DFT results

| Formula | Space group | Case | Method | Remark | Highest phonon wavenumber at q = 0 (without LO–TO splitting) [cm⁻¹] | observed |
|---|---|---|---|---|---|---|
| Nb₅VIn₂ | I4/mmm | - | PET-OMAD-S (machine-learned potential) | without LO-TO splitting | 260 | - |
| Heusler Co₂MnGa | - | under biaxial strain of +2% in the (111) plane, other dimensions fixed | r²SCAN | without LO-TO splitting | 272 | Co2MnGa (Fm-3m): highest zone-centre phonon 260 cm⁻¹ (film, room-temperature infrared reflectance and transmittance) |
| NbVW₂ | Fm-3m | - | LDA | without LO-TO splitting | 279 | - |
| InGaS3 | Cmc21 | - | rVV10 | without LO-TO splitting | 360 | - |
| gamma''-NbNi₃ | - | ε_[110] = +1%, uniaxial | vdW-DF-cx | without LO-TO splitting | 281 | - |
| beta-divanadium pentoxide | - | ε_[100] = +1.2%, uniaxial | HSE06+D3(BJ) | without LO-TO splitting | 1160 | unstrained V2O5 (P21/m): highest zone-centre phonon 1017 cm⁻¹ (powder, Raman spectroscopy) |
| GaS (gallium monosulfide) | R-3m | - | HSE06+D3 | without LO-TO splitting | 371 | GaS (3R rhombohedral R-3m): highest zone-centre phonon 362 cm⁻¹ (film, Raman) |
| zinc-blende magnesium selenide | - | under biaxial strain of +2.4% in the (111) plane, other dimensions fixed | r2SCAN+D3(BJ) | without LO-TO splitting | 262 | - |
| Y₃Co₂Ga | P4/mmm | - | SevenNet-l3i5 (machine-learned potential) | without LO-TO splitting | 189 | - |
| Ta3Nb4 | I4/mmm | -2.4% biaxial strain in the (001) plane | HSE06 | without LO-TO splitting | 206 | - |
| LaPt₅P | P4/mmm | - | HSE06 | without LO-TO splitting | 313 | - |
| RbMgAgTe2 | I-4m2 | - | PBEsol | without LO-TO splitting | 254 | - |
| MgIn₂Se₄ (magnesium indium selenide) | R-3m | - | LDA | without LO-TO splitting | 271 | - |
| HgZn₄SSe₄ | R3m | +1% biaxial strain parallel to (10-10) | PBEsol | without LO-TO splitting | 308 | - |
| CsNaSn₂O₃ | C2 | - | MACE-MPA-0 (machine-learned potential) | without LO-TO splitting | 566 | - |
| AgZn₂GaTe₄ | I-42m | - | r²SCAN | without LO-TO splitting | 205 | - |
| Mn₂CoGa | F-43m | +2.4% biaxial strain parallel to (111) | r²SCAN | without LO-TO splitting | 285 | - |
| RbLi2F3 | I4/mmm | - | PBEsol | without LO-TO splitting | 461 | - |
| CdHg₄Se₃Te₂ | Imm2 | +1.6% biaxial strain parallel to (001) | PET-OMat-S (machine-learned potential) | without LO-TO splitting | 151 | - |
| Re₂GaC | R3m | - | optPBE-vdW | without LO-TO splitting | 649 | - |
| alpha-As2Te3 | C2/m | -4.5% uniaxial strain along [001], other dimensions held | rVV10 | without LO-TO splitting | 182 | unstrained As2Te3 (alpha, monoclinic, C2/m): highest zone-centre phonon 200 cm⁻¹ (powder, 300 K, Raman spectroscopy) |
| Li4OBr2 | I4/mmm | +1.5% uniaxial strain along [110] | r²SCAN | without LO-TO splitting | 530 | - |
| HfAgNiCu | Pmmm | - | PET-OMat-S (machine-learned potential) | without LO-TO splitting | 199 | - |
| Be₂Hg₂STe₃ | Pmm2 | - | HSE06 | without LO-TO splitting | 495 | - |